crystal & symmetry & system & lab value & theory & cell volume per atom [Å³ per atom] \\
\hline
TlSbTe$_{2}$ (thallium antimony ditelluride) & R3m & - & TlSbTe2 (R-3m): volume = 32.93 Å³/atom (diffraction) & DFT (r2SCAN) & 34.7 \\
Nb$_{2}$Pd & I4/mcm & - & - & PET-OMat-S (machine-learned potential) & 17.7 \\
K$_{2}$CdBr$_{2}$Cl$_{2}$ & C2/m & -0.75% biaxial strain in the (001) plane & - & hybrid DFT (HSE06) & 31.1 \\
Y$_{2}$RuMg & P4/mmm & - & - & DFT-PBEsol & 23.4 \\
Si$_{2}$CGe & Pmm2 & -0.75% uniaxial strain along [010] & - & vdW-DF & 16.6 \\
Ti$_{2}$NbCoIr$_{2}$Al$_{6}$ & Amm2 & - & - & DFT (r2SCAN) & 14.5 \\
CdMg$_{2}$S$_{2}$Se & R3m & at 4 GPa & - & PET-OMat-S+D3(BJ) (machine-learned potential) & 22.8 \\
BaZn2GaGe & I-4m2 & - & - & PET-MAD-S 1.6 (machine-learned potential) & 21.8 \\
Ag$_{2}$AsS$_{3}$ & Imm2 & - & - & DFT-PBEsol & 21.5 \\
Al4NPAs2 & P-42m & +1% biaxial strain in the (001) plane & - & PET-MAD-S 1.6 (machine-learned potential) & 18.6 \\
alpha-Ga2O3 & R-3c & - & Ga2O3 (C2/m): volume = 10.44 Å³/atom (273 K, diffraction) & MACE-MPA-0 (machine-learned potential) & 10.0 \\
Ag2Au & I4/mmm & +1% biaxial strain in the (001) plane & - & SCAN & 17.0 \\